First-principles data

As measured, YTaO4 (M' monoclinic, P2/c) has a formation enthalpy of -2067 kJ/mol (powder, 298 K, oxide melt solution calorimetry with literature oxide enthalpies). When orthorhombic YTaO4 (Cmmm) is calculated with WC, the ΔHf is -3.20 eV/atom.
We ran revPBE on orthorhombic GeS (Pnma) ((100) biaxial strain, ε = -2.4%) and found that its electron effective mass is 0.24 m_e.
We ran DFT-PBE on rhombohedral Cs2FCl (R-3m) (remark: without LO-TO splitting) and found that its ω_max(Γ) is 163 1/cm.
When orthorhombic RuCo7 (Amm2) (+2% axial strain in the [010] direction) is calculated with DFT-PBE, the unit-cell edge length a is 2.520 Å, the lattice constant b is 8.300 Å, the cell length c is 8.703 Å, the density is 9.371 g cm⁻³, the nearest-neighbor distance averaged over all atoms is 2.478 Å and the shortest Ru–neighbor distance in the first coordination shell is 2.520 Å.
When triclinic CuC2N2S2 (P-1) ((010) biaxial strain, ε = +2%) is calculated with DFT (LDA), the density of states within about 0.2 eV of the Fermi energy is 0.252 states/eV per atom.
We ran PBE+D3(BJ) on orthorhombic AlVAs2I2 (Amm2) and found that its density of states within about 0.4 eV of the Fermi energy is 0.498 states/eV per atom and its largest local magnetic moment (spin contribution) is 2.326 μB.
When tetragonal HfWO4 (P4/mmm) is calculated with MACE-MPA-0 (machine-learned potential), the minimum optical phonon frequency ω_min at the Γ point (imaginary modes negative) is -38.32 1/cm.
When ZnAsS (Pnma) is calculated with DFT-PBEsol, the calculated VBM–CBM gap is 0.00 eV.
We ran PBE+D3(BJ) on monoclinic In8Te2Se3S3 (Pm) ((001) biaxial strain, ε = +1%) (remark: doubtful: the gap is so narrow that the bands may be inverted) and found that its electron effective mass is 0.07 m_e.
When triclinic GeSiN2O (P1) (ordered, space group P1, 52% unlike pairs) is calculated with DFT-PBE, the energy relative to the Cm ordering is -1.643 meV atom⁻¹.
When ZrSi3O8 (Cmmm) is calculated with DFT-PBEsol, the electron effective mass is 0.88 m_e.
When hexagonal Nb4C3Hf (P63/mmc) ((0001) biaxial strain, ε = +3%) is calculated with DFT-PBEsol, the calculated VBM–CBM gap is 0.00 eV.
We ran DFT-PBEsol on tetragonal Re2AgZn (P4/mmm) and found that its ΔHf is 0.58 eV/atom.
When trigonal Sc3Ga2AlN6 (P3m1) (+3% biaxial strain in (0001), no Poisson relaxation) is calculated with DFT-PBE (remark: doubtful), the hole effective mass mh* harmonically averaged over directions is 3.040 m_e.
When HfAg3 (P63/mmc) is calculated with DFT-PBEsol (remark: without LO-TO splitting), the ω_max(Γ) is 159 1/cm.
As measured, unstrained WC (P-6m2) has a band gap of 0 eV (a metal, no gap). When hexagonal WC (P63mc) ((0001) biaxial strain, ε = +2.4%) is calculated with DFT (LDA), the calculated VBM–CBM gap is 0.00 eV.
When monoclinic ScInAl2N4 (Pm) ((100) biaxial strain, ε = +1%) is calculated with GW (G₀W₀@PBE), the calculated minimum direct band gap is 3.253 eV.
In the lab, LuFe2 (Fd-3m) shows an ordered moment of 1.69 μB (polycrystal, for Fe, 4.2 K, 57Fe spin-echo NMR). When cubic LuFe2 (Fd-3m) is calculated with DFT-PBEsol, the density of states within about 0.2 eV of the Fermi energy is 0.866 states/eV per atom, the spin polarization ratio near the Fermi energy is 21.54 % and the largest local magnetic moment (spin contribution) is 1.653 μB.
We ran DFT-PBE on LiPtF6 (R-3) and found that its V/N is 12.8 Å³/atom.
When trigonal In2AlBi3 (P3m1) is calculated with MACE-MPA-0 (machine-learned potential), the minimum optical phonon frequency ω_min at the Γ point (imaginary modes negative) is 24.70 1/cm.
In the lab, unstrained Hf2Au (I4/mmm) shows a volume of 20.19 Å³/atom (diffraction). We ran WC on tetragonal Hf2Au (I4/mmm) ((001) biaxial strain, ε = +1.5%) and found that its V/N is 20.2 Å³/atom.
We ran PBE0 on monoclinic SiSn (Cm) (+2% biaxial strain in (001), no Poisson relaxation) (remark: doubtful: the step to a band edge, which was taken from another method's bands, may not hold here) and found that its calculated VBM–CBM gap is 1.09 eV.
As measured, MgAg (Pm-3m) has a volume of 18.00 Å³/atom (diffraction). We ran DFT-PBE on B2 MgAg (Pm-3m) and found that its V/N is 18.5 Å³/atom.
We ran DFT-PBEsol on Ti3PtSi4 (Pm) (+1.6% biaxial strain in the (001) plane) and found that its density of states within about 0.2 eV of the Fermi energy is 0.670 states/eV per atom, its energy relative to the unstrained structure is 4.040 meV atom⁻¹ and its average in-plane normal stress (+ tensile, − compressive) is 2.850 GPa.